Ga2AlSb3 in F222
functional: r²SCAN
cell volume per atom: 23.5 Å³ per atom

Li3InAl2Te6 in I-4
functional: PET-MAD-S 1.6 (machine-learned potential)
elastic modulus C44: 19.01 GPa
Poisson's ratio (Voigt–Reuss–Hill average): 0.291
polycrystalline longitudinal elastic wave velocity v_l: 3.246 km/s
v_t (polycrystal): 1.762 km/s
Debye temperature (elastic): 186.2 K

MoPd4 in R-3m, (0001)-plane biaxial strain: +1.5%, cell clamped out of plane
functional: GGA-PBEsol
frequency of the lowest Γ-point optical mode (negative values denote imaginary frequencies): 56.49 cm⁻¹

Ga2SeS in R3m, -1% uniaxial strain parallel to [1-100]
functional: r2SCAN+D3(BJ)
remark: without LO-TO splitting
highest optical phonon frequency at Γ: 352 cm⁻¹
measured: unstrained GaSe0.5S0.5 (alloy, layered hexagonal, P63/mmc): highest zone-centre phonon 340 cm⁻¹ (Raman spectroscopy)

Mn2CoAl in F-43m, +3% shear strain between [110] and [001]
functional: r²SCAN
remark: without LO-TO splitting
highest optical phonon frequency at Γ: 353 cm⁻¹

TaNb2Mo in Immm
functional: r²SCAN
crystallographic density D_x: 11.09 g/cm3
nearest-neighbor distance averaged over all atoms: 2.775 Å
lattice parameter a: 3.246 Å
length of lattice vector b: 4.565 Å
cell length c: 9.353 Å
Ta-site bond length averaged over the 14 nearest neighbours: 3.014 Å

NaCuS in F-43m
functional: rSCAN
heat of formation: -0.56 eV per atom

SrNiCuZn in R3m
functional: HSE
remark: doubtful: it includes the strain energy of another functional's geometry
heat of formation: -0.14 eV per atom